[PET-OMAD-S (machine-learned potential)] CsGaS2-mC16 in C2/c, no. 15, biaxially strained by +1.2% in the (001) plane: volume = 30.7 Å³ per atom [observed: unstrained CsGaS2 (C2/c): volume = 30.83 Å³/atom (diffraction)]
[BLYP] Pt1 Y2 Zn1 in P4/mmm, no. 123, biaxially strained by +0.5% in the (001) plane: volume = 22.8 Å³ per atom
[PET-MAD-S 1.6+D3(BJ) (machine-learned potential)] Ca1 O2 S1 Ti1 in P4/mmm, no. 123: volume = 14.5 Å³ per atom
[EAM (force field)] Co1 Ni1 Pd1 in P3m1, no. 156: volume = 12.6 Å³ per atom